{"formula": "BaCu2SnS4", "sg": "P3_121", "expt.": "band gap 1.88 eV (UV-vis diffuse reflectance)", "xc": "SG4", "theoretical largest energy gap near the Fermi level [eV]": 0.473, "theoretical E_LUMO − E_HOMO [eV]": 0.473}
{"formula": "Ag4TiSe4", "sg": "I-42m", "case": "vanadium-for-Ti substitution, 1 in 4", "xc": "HSE06", "theoretical largest energy gap near the Fermi level [eV]": 1.438, "theoretical E_LUMO − E_HOMO [eV]": 1.438, "total magnetization of the cell [μ_B]": 1, "maximum atom-resolved spin moment [μ_B]": 1.218}
{"formula": "Cd2Hg2S3Se", "sg": "Pm", "case": "Cl substituting for Se, 1 in 4", "xc": "HSE06", "theoretical largest energy gap near the Fermi level [eV]": 0.992, "theoretical E_LUMO − E_HOMO [eV]": 0.000}
{"formula": "In3Al2P3As2", "sg": "Imm2", "case": "neutral In antisite on the As site (next to 4 In), 30-atom cell", "xc": "HSE06", "theoretical largest energy gap near the Fermi level [eV]": 0.478, "theoretical E_LUMO − E_HOMO [eV]": 0.000}